Computed values

ErTiGe (space group P4/nmm) / optPBE-vdW / volume 21.4 Å³ per atom [lab value: volume 20.07 Å³/atom (diffraction)]
Mg2Pt(101) (space group I4/mcm), 10.5 Å slab / HSE06 hybrid DFT (remark: doubtful: it includes the strain energy of another functional's geometry) / surface energy 1.20 J/m²
NaTl2AlF6(110) (space group Fm-3m), 11.7 Å slab / PET-MAD-S 1.6 (machine-learned potential) / surface energy 0.43 J/m²
Sb2Te3 (space group P-3m1), 2D sheet, number of layers: 1 / r2SCAN+D3(BJ) / ionization potential 5.07 eV
InGaTe3 (space group P21/c), (001) surface, 11.0 Å film / HSEsol+SOC (remark: doubtful: it includes the strain energy of another functional's geometry) / surface energy 0.30 J/m²
K2Cd3SnP4(010) (space group Cm), 4.3 Å slab / PET-MAD-S 1.6+D3(BJ) (machine-learned potential) / surface energy 0.64 J/m²
D019 Fe3Ge (space group P63/mmc), Cu replacing Ge, on 1 of 6 sublattice sites / HSE03 / density of states within about 0.4 eV of the Fermi level 0.383 states/eV per atom / spin polarisation near the Fermi level -41.47 % / net spin moment of the cell 53.35 μB / largest spin moment on one atom 3.123 μB
Li2PdSb (space group F-43m), neutral vacant Sb site, 32-atom simulation cell, with respect to the elemental phases / PET-OMAD-S (machine-learned potential) / formation energy 2.32 eV
CuAlSe2 (space group P42/m) / HSE06 hybrid DFT / calculated widest gap near the Fermi level 3.631 eV / calculated gap between filled and empty levels 3.631 eV [lab value: CuAlSe2 (I-42d): band gap 2.6 eV]
Ca3Cu2Mn2As4 (space group P-3m1), neutral Ca vacancy (12-fold site), 33-atom cell / PBEsol+DMFT / largest lasting moment of a d shell in the paramagnet 3.905 μB / largest instantaneous moment of a d shell 4.005 μB
CdHgZnTe3 (space group P3m1) / r2SCAN meta-GGA / formation energy -0.42 eV per atom
CsCaN3O6 (space group R3), neutral interstitial Xe atom, 44 atoms per supercell / r2SCAN meta-GGA / largest shift of a host atom 2.426 Å
ordered Hf0.5Zr0.5Se2 (space group Pc) / r2SCAN meta-GGA / mean distance from Zr to its 7 nearest neighbours 2.762 Å / mean distance from Hf to its 7 nearest neighbours 2.741 Å
Nb3Al2(100) (space group P4/mbm), 17.4 Å slab / mBEEF / density of states within about 0.2 eV of the Fermi level 0.603 states/eV per atom
Sc2GeTe (space group R-3m), neutral vacant Sc site, 28-atom simulation cell, with respect to the elemental phases / r2SCAN+rVV10 / formation energy 4.49 eV
TlInF3(110) (space group C2/m), 12.5 Å slab / vdW-DF-cx / calculated band gap 2.39 eV